Computed values

crystal; space group; system; method; average volume per atom [Å^3/atom]; expt.
Sr; #229; -; WC; 49.1; Sr (Fm-3m): volume 56.32 Å³/atom (diffraction)
Sn4Ge3Si5; Cm; at 6 GPa; GGA-PBE; 25.4; -
Al2InScN4; #82; under biaxial strain of +1% in the (001) plane; MACE-MPA-0 (machine-learned potential); 12.7; -
rock-salt ZrS; Fm-3m; -; BLYP; 18.9; ZrS (P4/nmm): volume 19.88 Å³/atom (diffraction)
Al4CuPt; #97; -; MACE-MPA-0 (machine-learned potential); 15.6; -
SnHf3O8; #115; at 4 GPa; r²SCAN; 10.9; -
PtPdNi2Si4; Pm; -; GGA-PBE; 13.8; -
GaInS2; #23; -; DFT-LDA; 21.5; -
GeSi4C5; #119; ε_[110] = -1.2%, uniaxial; DFT-LDA; 10.3; -
NbTaCN; #123; -; PET-OMat-S (machine-learned potential); 11.1; -
HgS; #186; -; Stillinger-Weber (force field); 25.1; HgS (F-43m): volume 25.05 Å³/atom (diffraction)
In5AgTe8; #5; at 3 GPa; PET-OMat-S (machine-learned potential); 33.1; -
Ge3C; #12; under biaxial strain of +1% in the (010) plane; r²SCAN; 17.1; -
Mg3Cd4HgSe8; Pm; -; revPBE+D3; 27.3; -
SnPbAl12; #123; at 6 GPa; MACE-MPA-0 (machine-learned potential); 29.6; -
GeSi3C3Sn; #156; -; GGA-PBEsol; 13.9; -
B20 NiSi; -; -; vdW-DF-C09; 11.3; NiSi (Pnma): volume 12.15 Å³/atom (diffraction)
L12-ordered Pd3Ni; -; -; GGA-PBEsol; 13.6; -
TiMnO2Br2; #25; ε_[100] = -1%, uniaxial; DFT-LDA; 17.5; -
wurtzite CdO; -; -; PET-OMAD-S (machine-learned potential); 16.2; CdO (Fm-3m): volume 12.94 Å³/atom (diffraction)
SnPtCuAg; #216; -; PET-OMat-S (machine-learned potential); 16.8; -
Ta3Nb2C5; Cm; +1% uniaxial strain along [001]; SevenNet-l3i5 (machine-learned potential); 11.8; -
ReMoTe4; #187; at 1 GPa; rVV10; 26.1; -
cubic GeTe; Fm-3m; -; SCAN; 25.9; volume 27.16 Å³/atom (diffraction)
Sn2NaAs2; #166; -; PET-OMat-S (machine-learned potential); 26.9; volume 25.55 Å³/atom (diffraction)
Ti2ZrPb3O9; #8; -; GGA-PBEsol; 13.1; -
Zn2As2O7; #12; -; SevenNet-l3i5 (machine-learned potential); 12.5; Zn2As2O7 (C2/c): volume 12.13 Å³/atom (240 K, diffraction)
SiGe; P3m1; -; PET-OMAD-S (machine-learned potential); 21.2; -
GaInP2; #31; ε_[100] = +2%, uniaxial; GFN1-xTB (tight binding); 24.2; -
SnSi2; #12; -; GFN1-xTB (tight binding); 24.9; -
SrPbHf2O6; Amm2; -1.6% uniaxial strain along [010]; PET-OMat-S+D3(BJ) (machine-learned potential); 13.8; -
Sn4PbSe5; #139; under biaxial strain of +0.8% in the (001) plane; PET-MAD-S 1.6 (machine-learned potential); 28.3; -